Calculated properties

orthorhombic NiIrSr in No. 74
functional: r2SCAN-L
remark: doubtful: it includes the strain energy of another functional's geometry
formation energy from the elements: -0.22 eV per atom

monoclinic SnAuAgO2 in No. 15
functional: WC
remark: doubtful: it includes the strain energy of another functional's geometry
formation energy from the elements: -0.55 eV per atom

rhombohedral Ge3In2Te6 in No. 166
functional: LDA
remark: doubtful: it includes the strain energy of another functional's geometry
formation energy from the elements: -0.14 eV per atom

rhombohedral NiRuVSi3 in No. 160
functional: PET-OMat-S (machine-learned potential)
formation energy from the elements: -0.33 eV per atom

monoclinic NiMnSeS3 in No. 8
functional: LDA
remark: doubtful: it includes the strain energy of another functional's geometry
formation energy from the elements: -0.52 eV per atom

C15 ZrMn2 in Fd-3m
functional: PBEsol
formation energy from the elements: -0.23 eV per atom
experiment: ZrMn2 (P63/mmc): formation enthalpy = -74.1 kJ/mol (powder, high-temperature direct synthesis calorimetry)

tetragonal CuUAs2 in No. 129
functional: PET-OMat-S (machine-learned potential)
formation energy from the elements: -0.48 eV per atom

monoclinic niobium oxide dibromide (NbOBr2) in No. 12
functional: rev-vdW-DF2
formation energy from the elements: -1.84 eV per atom